LiCa2AgCl6 (R3), at 0.5 GPa
functional: HSEsol
onset of strong absorption (10 per μm): 6.442 eV
reflectance at 589 nm: 7.447 %
refractive index at 589 nm: 1.751
extinction coefficient at 589 nm: 0.000
refractive index at 193 nm: 2.310
extinction coefficient at 193 nm: 0.127

rhombohedral Sr2AgO2Cl (#166)
functional: hybrid DFT (HSE06)
onset of strong absorption (10 per μm): 4.491 eV
reflectance at 589 nm: 9.563 %
refractive index at 589 nm: 1.895
extinction coefficient at 589 nm: 0.000
refractive index at 193 nm: 1.444
extinction coefficient at 193 nm: 0.987

stannite copper zinc germanium sulfide
functional: BLYP
onset of strong absorption (10 per μm): 1.688 eV
reflectance at 589 nm: 26.44 %
refractive index at 589 nm: 2.934
extinction coefficient at 589 nm: 0.692
refractive index at 193 nm: 2.534
extinction coefficient at 193 nm: 1.710
expt.: Cu2ZnGeS4 (I-4): refractive index 2.65 (at 886 nm, variable-angle spectroscopic ellipsometry)

trigonal LaTaN2O (#154)
functional: mBJ
onset of strong absorption (10 per μm): 2.684 eV
reflectance at 589 nm: 26.50 %
refractive index at 589 nm: 3.121
extinction coefficient at 589 nm: 0.004
refractive index at 193 nm: 2.294
extinction coefficient at 193 nm: 1.393

Ag2InGaO4 (P-31m)
functional: DFT (r2SCAN)
onset of strong absorption (10 per μm): 3.410 eV
reflectance at 589 nm: 17.71 %
refractive index at 589 nm: 2.453
extinction coefficient at 589 nm: 0.006
refractive index at 193 nm: 1.267
extinction coefficient at 193 nm: 0.828

Ca2Bi2O7 (C2/m)
functional: DFT (r2SCAN)
onset of strong absorption (10 per μm): 2.213 eV
reflectance at 589 nm: 19.38 %
refractive index at 589 nm: 2.517
extinction coefficient at 589 nm: 0.345
refractive index at 193 nm: 1.575
extinction coefficient at 193 nm: 0.424

Cd4Hf3SnO12 (P-1), +3% uniaxial strain along [001]
functional: DFT (r2SCAN)
onset of strong absorption (10 per μm): 4.114 eV
reflectance at 589 nm: 13.77 %
refractive index at 589 nm: 2.180
extinction coefficient at 589 nm: 0.000
refractive index at 193 nm: 2.541
extinction coefficient at 193 nm: 1.097

monoclinic NiN4H6O4 (#12)
functional: rev-vdW-DF2
onset of strong absorption (10 per μm): 2.610 eV
reflectance at 589 nm: 14.82 %
refractive index at 589 nm: 2.250
extinction coefficient at 589 nm: 0.052
refractive index at 193 nm: 1.296
extinction coefficient at 193 nm: 0.159

rhombohedral SnZn6S7 (#160)
functional: DFT (r2SCAN)
onset of strong absorption (10 per μm): 3.195 eV
reflectance at 589 nm: 22.07 %
refractive index at 589 nm: 2.766
extinction coefficient at 589 nm: 0.126
refractive index at 193 nm: 2.840
extinction coefficient at 193 nm: 1.974

monoclinic Mg2HgO3 (#10)
functional: rSCAN
onset of strong absorption (10 per μm): 2.572 eV
reflectance at 589 nm: 18.23 %
refractive index at 589 nm: 2.452
extinction coefficient at 589 nm: 0.277
refractive index at 193 nm: 1.601
extinction coefficient at 193 nm: 0.854

tetragonal La2MoO6 (#121)
functional: r2SCANh
onset of strong absorption (10 per μm): 5.266 eV
reflectance at 589 nm: 11.87 %
refractive index at 589 nm: 2.051
extinction coefficient at 589 nm: 0.000
refractive index at 193 nm: 2.245
extinction coefficient at 193 nm: 0.455

orthorhombic IrAsS (#31)
functional: OFR2
onset of strong absorption (10 per μm): 1.970 eV
reflectance at 589 nm: 44.76 %
refractive index at 589 nm: 4.925
extinction coefficient at 589 nm: 0.747
refractive index at 193 nm: 1.768
extinction coefficient at 193 nm: 2.184

tetragonal Ca2CuInO3S (#129)
functional: M06-SX
onset of strong absorption (10 per μm): 4.101 eV
reflectance at 589 nm: 14.41 %
refractive index at 589 nm: 2.224
extinction coefficient at 589 nm: 0.000
refractive index at 193 nm: 2.320
extinction coefficient at 193 nm: 0.751

orthorhombic In2GaAlN4 (#38), -0.5% uniaxial strain along [100]
functional: B3PW91
onset of strong absorption (10 per μm): 3.275 eV
reflectance at 589 nm: 17.96 %
refractive index at 589 nm: 2.471
extinction coefficient at 589 nm: 0.003
refractive index at 193 nm: 2.613
extinction coefficient at 193 nm: 0.734

trigonal AsSeBr (#156)
functional: r2SCAN+rVV10
onset of strong absorption (10 per μm): 1.680 eV
reflectance at 589 nm: 40.99 %
refractive index at 589 nm: 4.352
extinction coefficient at 589 nm: 0.926
refractive index at 193 nm: 0.637
extinction coefficient at 193 nm: 1.811

GeCl3 (R-3), at 2 GPa
functional: evGW0@r2SCAN
onset of strong absorption (10 per μm): 6.845 eV
extinction coefficient at 589 nm: 0.000

alpha-PbO2-type SnO2 (Pbcn), -4.5% biaxial strain in the (100) plane, other dimensions held
functional: DFT (r2SCAN)
onset of strong absorption (10 per μm): 4.852 eV
reflectance at 589 nm: 10.66 %
refractive index at 589 nm: 1.969
extinction coefficient at 589 nm: 0.000
refractive index at 193 nm: 2.206
extinction coefficient at 193 nm: 0.352
expt.: unstrained SnO2 (rutile, P42/mnm): refractive index 2.006

orthorhombic SbInO3 (#62)
functional: DFT (r2SCAN)
onset of strong absorption (10 per μm): 2.984 eV
reflectance at 589 nm: 18.42 %
refractive index at 589 nm: 2.504
extinction coefficient at 589 nm: 0.000
refractive index at 193 nm: 2.366
extinction coefficient at 193 nm: 1.313

cubic antiperovskite Ca3GeO (#221), at 3 GPa
functional: B3LYP
onset of strong absorption (10 per μm): 1.426 eV
reflectance at 589 nm: 33.59 %
refractive index at 589 nm: 3.344
extinction coefficient at 589 nm: 1.128
refractive index at 193 nm: 1.097
extinction coefficient at 193 nm: 1.917

orthorhombic bismuth trifluoride (BiF3) (#63)
functional: HLE17
onset of strong absorption (10 per μm): 6.418 eV
reflectance at 589 nm: 7.725 %
refractive index at 589 nm: 1.770
extinction coefficient at 589 nm: 0.000
refractive index at 193 nm: 2.753
extinction coefficient at 193 nm: 0.146
expt.: BiF3 (cubic, Fm-3m): refractive index 1.74 (at 589 nm)

monoclinic NaCd2InS4 (#8)
functional: HSE12
onset of strong absorption (10 per μm): 3.944 eV
reflectance at 589 nm: 14.58 %
refractive index at 589 nm: 2.236
extinction coefficient at 589 nm: 0.000
refractive index at 193 nm: 2.312
extinction coefficient at 193 nm: 1.087

Y3O4At (P4/mmm), on the lattice of La3O4At
functional: DFT (PBEsol)
onset of strong absorption (10 per μm): 3.058 eV
reflectance at 589 nm: 20.27 %
refractive index at 589 nm: 2.637
extinction coefficient at 589 nm: 0.032
refractive index at 193 nm: 1.958
extinction coefficient at 193 nm: 1.372

cubic LiZrPtGa (#216)
functional: rSCAN
onset of strong absorption (10 per μm): 2.058 eV
reflectance at 589 nm: 52.43 %
refractive index at 589 nm: 6.176
extinction coefficient at 589 nm: 0.658
refractive index at 193 nm: 1.355
extinction coefficient at 193 nm: 2.888

orthorhombic Nb2MoO8 (#35), on the lattice of V2MoO8
functional: hybrid DFT (HSE06)
onset of strong absorption (10 per μm): 4.002 eV
reflectance at 589 nm: 15.33 %
refractive index at 589 nm: 2.287
extinction coefficient at 589 nm: 0.000
refractive index at 193 nm: 2.707
extinction coefficient at 193 nm: 1.329

tetragonal Ba3In2O6 (#139), -2.4% biaxial strain in the (001) plane, other dimensions held
functional: DFT (r2SCAN)
onset of strong absorption (10 per μm): 4.275 eV
refractive index at 589 nm: 2.210
extinction coefficient at 589 nm: 0.004
refractive index at 193 nm: 2.394
extinction coefficient at 193 nm: 0.721

rhombohedral In2MoWN6 (#146)
functional: r2SCAN+rVV10
onset of strong absorption (10 per μm): 2.187 eV
reflectance at 589 nm: 39.62 %
refractive index at 589 nm: 4.382
extinction coefficient at 589 nm: 0.253
refractive index at 193 nm: 2.141
extinction coefficient at 193 nm: 1.630

orthorhombic strontium metaborate (SrB2O4) (#66), on the lattice of CaB2O4
functional: r2SCAN-L
onset of strong absorption (10 per μm): 8.970 eV
reflectance at 589 nm: 7.308 %
refractive index at 589 nm: 1.741
extinction coefficient at 589 nm: 0.000
refractive index at 193 nm: 1.911
extinction coefficient at 193 nm: 0.055
expt.: unstrained SrB2O4 (Pbcn): refractive index 1.65 (powder, at 589 nm, middle principal value, grain immersion)

spinel ZnGa2O4 (Fd-3m)
functional: hybrid DFT (HSE06)
onset of strong absorption (10 per μm): 4.790 eV
reflectance at 589 nm: 10.16 %
refractive index at 589 nm: 1.936
extinction coefficient at 589 nm: 0.000
refractive index at 193 nm: 2.151
extinction coefficient at 193 nm: 0.308
expt.: refractive index 1.936 (spinel, single crystal, at 800 nm, ellipsometry)

ScSiIO6 (P312)
functional: DFT (r2SCAN)
onset of strong absorption (10 per μm): 2.312 eV
reflectance at 589 nm: 29.15 %
refractive index at 193 nm: 2.036
extinction coefficient at 193 nm: 1.791

rhombohedral lutetium sulfide (Lu2S3) (#166)
functional: r2SCAN+D3(BJ)
onset of strong absorption (10 per μm): 3.307 eV
reflectance at 589 nm: 19.91 %
refractive index at 589 nm: 2.611
extinction coefficient at 589 nm: 0.000
refractive index at 193 nm: 2.190
extinction coefficient at 193 nm: 1.512

TlSrF3 (Pm-3m), on the lattice of TlYbF3
functional: DFT (r2SCAN)
onset of strong absorption (10 per μm): 5.027 eV
reflectance at 589 nm: 8.105 %
refractive index at 589 nm: 1.796
extinction coefficient at 589 nm: 0.000
refractive index at 193 nm: 2.232
extinction coefficient at 193 nm: 0.846

rhombohedral MnZr3O8 (#166)
functional: r2SCAN+rVV10
onset of strong absorption (10 per μm): 2.636 eV
reflectance at 589 nm: 23.22 %
refractive index at 589 nm: 2.860
extinction coefficient at 589 nm: 0.006
refractive index at 193 nm: 2.463
extinction coefficient at 193 nm: 1.174